Computed values

At the r2SCAN+rVV10 level, 51R-silicon carbide (uniaxially strained by +1.5% along [0001]) shows a calculated band gap of 2.26 eV. Experimentally, unstrained SiC (6H) has a band gap of 3.0 eV (approximate value). According to PBEsol, Sn2Si3 in R3m (on the lattice of Ge2Si3) has a density of states within about 0.2 eV of the Fermi level of 0.095 states/eV per atom. According to r2SCAN, Ag2Ca2O10V3 in I4/mmm has a net moment of 0.03 μB/atom. According to PET-OMAD-S (machine-learned potential), Ag2GaInTe4 in Fmm2 (uniaxially strained by +3.6% along [010]) has an energy relative to the unstrained cell of 5.508 meV/atom and a uniaxial stress, positive in tension of 1.441 GPa. According to GLLB-SC, MgO5Zn4 in Imm2 has a calculated smallest direct gap of 2.864 eV. Experimentally, Zn0.8Mg0.2O (alloy, Fm-3m) has a smallest direct gap of 4.73 eV (film, abstract says band gap). At the mBJ level, Al3Ga3In2N8 in Pm (-1% isotropic strain within the (001) plane) shows a mean electron mass of 0.29 m_e. At the PBEsol level, Cs2Se3 in Cmc21 (at the lattice parameters of Cs2Te3) shows a hole mass (harmonic mean over directions) of 3.380 m_e, a shear modulus (Hill average) of 3.71 GPa, a Young's modulus (Hill average) of 8.20 GPa, a Poisson's ratio (Hill average) of 0.106 and a longitudinal speed of sound in a polycrystal of 1.465 km/s. According to PBE, C (carbon) in Fd-3m (uniaxially strained by -2% along [001]) has an energy relative to the unstrained cell of 7.682 meV/atom and a uniaxial stress, positive in tension of -20.78 GPa. According to r2SCAN, Ag2Cu2Al in Immm has a longest distance from Al to its first shell of neighbours of 2.885 Å. At the PET-OMat-S (machine-learned potential) level, CoSe (cobalt(II) selenide) in P63/mmc (under 8 GPa pressure) (remark: without LO-TO splitting) shows a top optical phonon of 266 cm-1. According to LDA, C3Si2Zr5 in R-3m (under 12 GPa pressure) has a lattice constant a of 3.213 Å, a lattice constant c of 47.27 Å, a density of 6.463 g/cm³, a mean distance to the nearest neighbour of 2.337 Å, a shortest distance from C to its first shell of neighbours of 2.213 Å and a longest distance from C to its first shell of neighbours of 2.302 Å. According to RPBE, Ge4S7Se in R3m (at the lattice parameters of Sn4S7Se) has a calculated band gap of 0.34 eV. At the LDA level, maldonite (Au2Bi) shows a volume of 20.6 Å³/atom. In experiments on Au2Bi (Fd-3m), the volume is 20.87 Å³/atom (diffraction). According to PET-OMat-S (machine-learned potential), GeMg3 in P63/m has a volume of 21.0 Å³/atom. At the PET-OMAD-S (machine-learned potential) level, an ultrathin sheet of GeSe (germanium monoselenide) (at the lattice parameters of GeTe) (remark: without LO-TO splitting) shows a top optical phonon of 228 cm-1. At the PBEsol level, Na3TaS4 in P-43m shows a mean electronic relative permittivity of 2.320, a long-wavelength refractive index (mean over directions) of 1.523 and a birefringence (extraordinary less ordinary index) of 0.000. According to PBEsol, a sheet of InGaS2 (-0.5% biaxial strain in its plane) has a mean distance to the nearest neighbour of 2.428 Å, a height between the outermost atoms of 4.944 Å, a shortest distance from Ga to its first shell of neighbours of 2.376 Å and a longest distance from Ga to its first shell of neighbours of 2.605 Å. At the LDA level, Al3N4Y in Cmmm (remark: doubtful: it includes the strain energy of another functional's geometry) shows an energy of formation of -1.53 eV/atom. At the PBE+D3(BJ) level, In2TeSe in R3m shows an energy of formation of -0.36 eV/atom. At the PBE+D3(BJ) level, MoPtS4 in P-6m2 shows a density of states within about 0.2 eV of the Fermi level of 0.531 states/eV per atom. At the GW (G0W0@PBE) level, GeO4Ti in Cmmm (-0.8% isotropic strain within the (001) plane) shows a calculated smallest direct gap of 2.732 eV. At the LDA level, As2CuMn3 in P4mm (uniaxially strained by +1.2% along [110]) shows a density of states within about 0.2 eV of the Fermi level of 0.676 states/eV per atom, a spin polarisation near the Fermi level of -30.31 % and a largest spin moment on one atom of 3.414 μB. According to PBE, MgO6Zn5 in Cm (uniaxially strained by +3.6% along [001]) has a lattice constant a of 11.87 Å, a lattice constant b of 3.257 Å, a lattice constant c of 8.041 Å, a density of 4.956 g/cm³, a mean distance to the nearest neighbour of 2.003 Å and a shortest distance from O to its first shell of neighbours of 1.987 Å. According to r2SCAN, MoO9W2 in P4/mmm (remark: doubtful: it includes the strain energy of another functional's geometry) has an energy of formation of -2.19 eV/atom. According to PBE0, HfO8Zr3 in Pmmm has a calculated smallest direct gap of 5.768 eV. At the GLLB-SC level, GeHfN4Si in Pm shows a hole mass (harmonic mean over directions) of 1.587 m_e. According to r2SCAN, karelianite (vanadium trioxide) (remark: doubtful) has a density of states within about 0.2 eV of the Fermi level of 0.507 states/eV per atom and a spin polarisation near the Fermi level of 37.18 %. According to PBE, FeCo3 in Pmmm has a density of states within about 0.2 eV of the Fermi level of 0.965 states/eV per atom, a mean Fermi velocity of 3.134 10⁵ m/s, a spin polarisation near the Fermi level of -54.74 % and a largest spin moment on one atom of 2.461 μB. At the SevenNet-0+D3(BJ) (machine-learned potential) level, wurtzite GaP in P63mc (remark: without LO-TO splitting) shows a top optical phonon of 328 cm-1. In the lab, GaP (F-43m) shows a highest zone-centre phonon of 364.8 cm⁻¹ (far-infrared ellipsometry). At the PBE level, F4KMnRb in I4mm (remark: doubtful) shows a calculated band gap of 1.42 eV. At the PBE level, GePt6Si2 in P-62m (+1% isotropic strain within the (0001) plane) shows a volume of 15.3 Å³/atom. At the PBE level, CaGa2As2 in R-3m (-1% uniaxial strain along [11-20]) shows a mean transverse strain of 0.228 %.